Calculated properties

DFT-r2SCAN gives Al$_{2}$Se$_{3}$S$_{2}$ [Cm] a volume of 24 Å³ per atom. DFT-PBEsol predicts that Sc$_{3}$Hf$_{2}$N$_{4}$ [R$\bar{3}$m] (uniaxial strain ε = +0.5% along [0001]) has a volume of 13 Å³ per atom. HSE12s predicts that Ca$_{3}$Ta$_{2}$O$_{3}$S$_{4}$ [P6$_{3}$] has a volume of 19 Å³ per atom. DFT-PBEsol predicts that B-type scandium oxide [C2/m] has a volume of 11 Å³ per atom. Experimentally, Sc2O3 (Ia-3) has a volume of 11.96 Å³/atom (diffraction). DFT-r2SCAN predicts that Ti$_{4}$Ga$_{2}$Sn$_{5}$Ge [Cm] has a volume of 19 Å³ per atom. MACE-MPA-0 (machine-learned potential) gives Fe2AgGa3 [P4/mmm] (remark: doubtful: it relaxed to a cell whose proportions differ from the given one's by over 8%) a volume of 14 Å³ per atom. rVV10 predicts that C$_{26}$H$_{20}$N$_{2}$O$_{4}$Te$_{4}$ [C2/c] has a volume of 12 Å³ per atom. DFT-r2SCAN predicts that BaSiN$_{2}$ [I$\bar{4}$2d] has a volume of 14 Å³ per atom. In experiments on BaSiN2 (Cmce), the volume is 15.09 Å³/atom (150 K, diffraction). HSE06+D3 predicts that SiHBr$_{3}$ [P6$_{3}$] (8 GPa) has a volume of 21 Å³ per atom. DFT (LDA) gives ZrSiO4 [Cmmm] a volume of 10 Å³ per atom. When ZrSiO4 (I41/amd) is measured, the volume is 10.93 Å³/atom (diffraction). DFT-r2SCAN predicts that TaW$_{2}$ [P6$_{3}$/mmc] has a volume of 17 Å³ per atom. r2SCAN+rVV10 predicts that MnPtSe$_{4}$ [C2/m] has a volume of 21 Å³ per atom. DFT-PBEsol predicts that PbAuBiSe$_{3}$ [P2$_{1}$/m] has a volume of 27 Å³ per atom. DFT-r2SCAN predicts that LaPdPb [P$\bar{6}$m2] has a volume of 26 Å³ per atom. DFT-PBEsol predicts that PdCo$_{3}$GeSi$_{3}$ [R3] (5 GPa) has a volume of 12 Å³ per atom. DFT (LDA) gives Cs$_{3}$InF$_{6}$ [I4/mmm] a volume of 21 Å³ per atom.